DFT results

At the r²SCAN level, the Ca-Y compound CaY [Pm-3m, #221] (uniaxial [110] strain of -3%) shows a calculated bandgap of 0.00 eV.
According to PBE0, ScCu2InO4 [C2/m] has a calculated bandgap of 3.29 eV.
At the PBEsol level, Sc2InAl3Mg3O12 [Cm, #8] ((001) plane strained biaxially by +1.5%, remaining dimensions unchanged) shows a calculated bandgap of 3.39 eV.
According to r²SCAN, the Ta-Ag compound TaAg [P4/nmm, #129] (shear strain of +3% between the [110] and [001] directions) has a calculated bandgap of 0.00 eV.
At the PBE level, PZT 50/50 [P4/mmm, #123] (P = 5 GPa, initial space group P4/mmm) shows a calculated bandgap of 2.30 eV.
According to LDA+SOC, WSSe [P-6m2, #187] (-2% (0001) biaxial strain) has a calculated bandgap of 0.63 eV. Experiment gives WSSe (P3m1) an optical gap of 1.9 eV (film, 1 layer, 0 K, photoluminescence).
According to LDA (VWN), Mg4SiGe [P4/mmm, #123] (uniaxial [100] strain of +3%) has a calculated bandgap of 0.00 eV.
According to PBE+D3(BJ), W4S5Se3 [Pm, #6] (Pm ordering, 35% unlike pairs) has a calculated bandgap of 0.87 eV.
At the r2SCAN0 level, cubic strontium zirconate shows a calculated bandgap of 5.97 eV.
At the revPBE level, TaNbVN3 [P3m1] (at 8 GPa) shows a calculated bandgap of 0.00 eV.
According to HSE06, the strontium lead tin oxide SrPbSn2O6 [P4/mmm, #123] has a calculated bandgap of 3.20 eV.
According to RPBE, the Y-Pt-Ga compound YPt2Ga2 [I4/mmm, #139] has a calculated bandgap of 0.00 eV.